Computed values

AuNiO2 (R-3m) / r2SCAN-L / DOS within ~0.4 eV of EF: 0.462 states/eV per atom / spin polarization around the Fermi energy: 76.53 % / maximum spin magnetic moment on a single atom: 0.995 Bohr magnetons
Ge3S2Se2Sn3Te2 (Pmm2), SL with (m, n) = (1, 1) / SG4 / computed E_gap: 0.0 eV
cubic BAs (F-43m) / GGA-PBEsol / lowest photon energy hν with α ≥ 10 μm⁻¹: 3.345 eV / power reflection coefficient at 589 nm: 30.37 % / refractive index at 589 nm: 3.455 / extinction coefficient at 589 nm: 0.000 / refractive index at 193 nm: 2.296 / extinction coefficient at 193 nm: 3.272; vs experimental value: refractive index 3.04 (at 908 nm, Fabry-Perot interference)
TaMoRhCu5 (Amm2), 1 + 1 superlattice / LDA (remark: doubtful: it includes the strain energy of another functional's geometry) / formation energy from the elements: 0.1 eV atom⁻¹
GeAsSe (C2/m) / rev-vdW-DF2 / formation energy from the elements: -0.1 eV atom⁻¹
AlAu4GaMg2 (P-3m1), SL with (m, n) = (1, 1) / PET-OMAD-S (machine-learned potential) / elastic Debye temperature θD: 243.8 K
MnSeS (P-3m1), 2 + 2 superlattice / rev-vdW-DF2 / volume per atom: 19 Å³ per atom
CoRhZr4 (P4/mmm), SL with (m, n) = (1, 1) / MACE-MPA-0 (machine-learned potential) / bulk modulus: 145 GPa